Computed values

crystal & symmetry & system & method & remark & volume per atom [Å³/atom] & expt. \\
\hline
Ni2CuAl4 & I4/mmm, No. 139 & - & PBEsol & - & 13.4 & - \\
AgSbH6 & I4/mmm, No. 139 & - & SOGGA & - & 12.7 & - \\
NaCl-type YC & - & - & r²SCAN+SOC & - & 16.4 & - \\
SrCaS2O8 & R-3, No. 148 & -0.8% axial strain in the [0001] direction & PBEsol & - & 12.7 & - \\
BaAl4 & I4/mmm, No. 139 & (001) biaxial strain, ε = +0.75% & SCAN & - & 23.7 & - \\
BaSr3O4 & Pm-3m & - & r2SCAN & - & 18.3 & - \\
PbHfO3 & P63/mmc & - & PBEsol & - & 14.4 & PbHfO3 (Pbam): volume 14.12 Å³/atom (diffraction) \\
Fe2Pd5 & Immm & - & EAM (force field) & - & 13.9 & - \\
Ba2Y2O5 & P21/c & - & SevenNet-l3i5 (machine-learned potential) & doubtful: the cell's symmetry or starting geometry may have kept it from a lower structure & 25.7 & - \\
MgSnSe2 & P4/nmm, No. 129 & - & PET-OMAD-S (machine-learned potential) & - & 23.6 & - \\
Sn3Ge2Si7 & P3m1, No. 156 & - & GFN1-xTB (tight binding) & - & 24.7 & - \\
SrZnSi2O6 & R-3, No. 148 & - & r²SCAN+D3(BJ)-ATM & - & 12.0 & - \\
Au8Ag3 & C2/m, No. 12 & (001) biaxial strain, ε = -3% & r2SCAN & - & 17.2 & - \\
Ba2AgB2O6 & C2/m & - & MACE-MPA-0 (machine-learned potential) & - & 15.0 & - \\
BaTi2O5 & Pnma, No. 62 & +0.8% axial strain in the [010] direction & rigid-ion Morse (force field) & - & 13.8 & unstrained BaTi2O5 (C2): volume 12.70 Å³/atom (293 K, diffraction) \\
Nb4CoPt3Al4 & Pm, No. 6 & -2.4% axial strain in the [010] direction & PBEsol & - & 15.2 & - \\
C10H10O4Te2 & P-1, No. 2 & at 0.5 GPa & HSE06+D3 & - & 11.1 & - \\
Pd2SeS3 & P2_1, No. 4 & (001) biaxial strain, ε = -2.4% & r²SCAN+rVV10 & - & 19.7 & - \\
Mn2PtPdNi2 & P4/mmm, No. 123 & - & LDA & - & 12.4 & - \\
Pd2CoSn4 & C2/m & +1.5% biaxial strain in the (001) plane & r2SCAN & - & 20.3 & - \\
Hf2ZrGeO8 & P-42m, No. 111 & - & MACE-MPA-0 (machine-learned potential) & - & 11.0 & - \\
Rh2CuAl & P2/m, No. 10 & - & PBEsol & - & 13.1 & - \\
HfN & P63/mmc & -1.5% uniaxial strain along [0001] & r²SCAN+rVV10 & - & 11.4 & unstrained HfN (Fm-3m): volume 11.53 Å³/atom (diffraction) \\
LuFeGa5 & P4/mmm & - & PBEsol & - & 16.2 & - \\